With HSE06 with spin-orbit coupling where it matters, averaged at 300 K, we obtain for CaIn3P3 [P3m1, trigonal] a direction-averaged hole mass from HSE06 of 0.24 mₑ.
With DFT-r2SCAN, we obtain for AuAlBr4 [P-42c, tetragonal] a computed minimum direct energy gap of 2.47 eV.
Calculations on SrHfO3 [Cmcm] with DFT-PBE yield a ρ of 7.56 g cm⁻³, an energy above the convex hull of competing phases of 100 meV/atom and a crystal binding energy relative to isolated atoms of 6.71 eV/atom. In the lab, SrHfO3 (orthorhombic perovskite, Pnma) shows a density of 7.6 g/cm³.
With vdW-DF-cx, we obtain for alpha-GeSe [Pnma] a ΔHf of -0.2 eV/atom. Experimentally, it has a formation enthalpy of -50.3 kJ/mol (298.15 K).
Calculations on Cs4Au5 [P-3m1, trigonal] with a learned potential, which relaxed it where DFT didn't yield a volume from machine-learning force field relaxation without DFT refinement of 41.76 Å³ per atom, a MLFF formation energy at the MLFF-optimized geometry of -0.113 eV/atom and a MLIP hull distance at the MLIP-optimized geometry of 77 meV/atom.
Calculations on 1T-platinum(IV) sulfide [P-3m1, trigonal] with r2SCAN+rVV10 yield an effective mass of electrons of 0.35 mₑ.
With DFT-HSE06, we obtain for ZrSeS [P21/m] a computed minimum direct energy gap of 1.50 eV.
With DFT-r2SCAN, we obtain for K7SrCuSb [P3m1] a ρ of 1.53 g cm⁻³, an energy above the convex hull of competing phases of 119 meV/atom and a crystal binding energy relative to isolated atoms of 1.60 eV/atom.
With DFT-r2SCAN, we obtain for NiPd2Be3 [P4/mmm] a volume per atom of 10 Å³ per atom.
With r2SCAN+rVV10, we obtain for CsIO3 (cesium iodate) [Pmn2_1, orthorhombic] a heavier-carrier mean m* of 0.93 mₑ and a mean effective mass ratio max(me*, mh*)/min(me*, mh*) of 1.48.
With DFT-r2SCAN, we obtain for Ti3O2S4 [C2/m, monoclinic] a magnetic moment per atom of 0.0 Bohr magnetons per atom.
With r2SCAN+rVV10, we obtain for SnGeS2 [Pmn2_1, orthorhombic] a ΔHf of -0.4 eV/atom.
Calculations on Ca6BiAsN2 [P4/mmm] with r2SCAN+rVV10 yield a maximum zone-center phonon frequency without the nonanalytic correction of 494 cm^-1.
With DFT-HSE06, we obtain for KScSeS [R3m, rhombohedral] a computed minimum direct energy gap of 3.28 eV.
Calculations on TlCl [Pm-3m] with r2SCAN+rVV10 yield a volume per atom of 27 Å³ per atom. In experiments on it, the volume is 29.68 Å³/atom (diffraction).
Calculations on LiMgGa [P-3m1, trigonal] with DFT-r2SCAN yield a ΔHf of -0.2 eV/atom.
With r2SCAN+rVV10, we obtain for Cd2SnSe4 [I-4, tetragonal] a ρ of 5.55 g cm⁻³, an energy above the convex hull of competing phases of 13 meV/atom and a crystal binding energy relative to isolated atoms of 3.01 eV/atom.
Calculations on Na2ZnBr4 [Pmn2_1, orthorhombic] with r2SCAN+rVV10 yield a magnetic moment per atom of 0.0 Bohr magnetons per atom.
With HSE06, on the structure from r2SCAN, of the electrons alone, at long wavelengths, we obtain for HgAlF4 [P-1, triclinic] a HSE06-calculated refractive-index anisotropy Δn of 0.246 and a HSE06 refractive index of 1.571.
Calculations on CaCdSn2O6 [R3, rhombohedral] with DFT-HSE06 yield a ΔHf of -1.9 eV/atom.
With DFT-HSE06, we obtain for GeO2 [P-31m] a magnetic moment per atom of 0.0 Bohr magnetons per atom.
With PBEsol with the coupling to phonons, we obtain for Na2PdH4 [I4/mmm] a Sommerfeld coefficient of 2.42 mJ/(mol K²).
With r2SCAN+rVV10, we obtain for SrP [P-62m, hexagonal] a computed EP at the smallest direct gap of 0.20 eV.
With DFT-r2SCAN, we obtain for cubic potassium silicofluoride a ρ of 2.81 g cm⁻³ and an energy above the convex hull of competing phases of -72 meV/atom. When it is measured, the density is 2.66 g/cm³ (cubic).
With DFT-r2SCAN, we obtain for Li2CdOCl2 [Cmc2_1, orthorhombic] an e33,max of 0.45 C/m², a maximum longitudinal piezoelectric coefficient d33 of 15.4 pC/N, a g33,max of 191.1 mV m/N, a maximum shear piezoelectric coefficient of 30.5 pC/N, a dh of 7.3 pC/N and a largest squared coupling factor of the longitudinal thickness mode of 4.1 %.
With DFT-r2SCAN, we obtain for Ca3Zn6Ga5 [C2/m] a volume per atom of 19 Å³ per atom.
Calculations on K2Ga2As2O7 [Imm2, orthorhombic] with r2SCAN+rVV10 yield a volume per atom of 18 Å³ per atom.
Calculations on ScZrN2 [P4/mmm, tetragonal] with DFT-PBEsol yield a coherence length ξ of the defect-free superconductor of 1477 nm, an electron–phonon coupling constant times mean square phonon energy of 931 meV², a superconducting gap anisotropy on the Fermi surface of 132 %, an intrinsic London penetration depth of 35 nm and an ω_log of 42.3 meV.
Calculations on MgPt2Zn [I4/mmm, tetragonal] with DFT-PBEsol yield a phonon-limited resistivity along the most conductive direction at 300 K of 2.55 micro-ohm cm, a maximum-to-minimum directional resistivity ratio of 1.58, a resistivity due to phonon scattering at 77 K, calculated with Ziman's formula of 0.63 micro-ohm cm, a temperature coefficient of resistivity (TCR) due to electron-phonon scattering at 300 K of 0.35 % per K, a Drude relaxation time at 300 K of 28.2 fs and an unscreened plasma energy ħω_p calculated with the PBEsol functional of 7.18 eV.
Calculations on Na3WN3 [Cc, monoclinic] with DFT-r2SCAN (remark: without LO-TO splitting) yield a highest Γ-point phonon frequency of 1001 cm^-1.
With DFT-HSE06, we obtain for Ho2SeS2 [Immm, orthorhombic] (remark: 4f levels left out) a computed electronic band gap of 2.6 eV.
Calculations on Mg3(PO4)2 (tribasic magnesium phosphate) [R3, rhombohedral] with DFT-r2SCAN yield a volume per atom of 13 Å³ per atom. In the lab, Mg3(PO4)2 (P21/c) shows a volume of 12.24 Å³/atom (296 K, diffraction).